Computed values

| Crystal | Symmetry | System | Functional | Computed energy gap [eV] | experimental value |
|---|---|---|---|---|---|
| cubic mercury(II) fluoride | - | - | HSEsol | 2.73 | - |
| HfZrSi$_2$O$_8$ | Pm | - | B3LYP | 6.59 | - |
| Sr$_2$HfPbO$_6$ | Fm$\bar{3}$m | under 4.5 GPa | PBE0@PBE | 5.27 | - |
| MgZnO$_2$ | P$\bar{4}$m2 | shear strain of +1.8% between the [100] and [001] directions | GW (G0W0 from PBE) | 3.91 | MgZnO2 (alloy, P63mc): band gap 4.5 eV (film) |
| NaCuO | P4/mmm | - | PBE+U | 0.73 | - |
| InAlO$_3$ | R3c | +4.5% equibiaxial strain in (0001), other strain components zero | PBE0@PBE | 3.87 | - |
| In$_3$GaAsSb$_3$ | Pmm2 | +0.8% [010] uniaxial strain | GGA-PBEsol | 0.00 | - |
| cesium hexachloropalladate(IV) (Cs$_2$PdCl$_6$) | Fm$\bar{3}$m | - | HSE06@PBE | 2.69 | - |
| molybdenum diselenide (MoSe$_2$) | - | two-dimensional crystal, both in-plane lattice constants changed by +2.25% | WC | 1.16 | - |
| SiO2 | P6222 | -1.2% uniaxial strain along [1-100] | HSE06@PBE | 7.45 | unstrained SiO2 (phase not stated): band gap 9.0 eV (indirect) |
| TaVWN$_3$ | Amm2 | +1.2% [001] uniaxial strain | r²SCAN | 0.00 | - |
| Pb3SeO6 | P21/m | on the lattice of Pb3SO6 | rev-vdW-DF2 | 1.94 | - |